Calculated properties

| Compound | Symmetry | System | experiment | Functional | Result |
|---|---|---|---|---|---|
| Cu2GeS3 | Cmc2_1 | - | Cu2GeS3 (Cc): band gap = 1.65 eV (powder, 295 K, quantum-efficiency edge) | HISS | calculated Eg (direct) 2.168 eV; hole eff. mass (directional harmonic avg.) 0.487 m0 |
| Si2CGe(110) | Fmm2 | 6.5 Å thick | - | HSE06 | calculated Eg (direct) 0.684 eV |
| ordered Cd0.6Zn0.4S | C2 | - | - | HSE06 | calculated Eg (direct) 2.453 eV |
| GaAl2Te3 | C2/m | - | - | r²SCAN+D3(BJ) | calculated Eg (direct) 1.802 eV |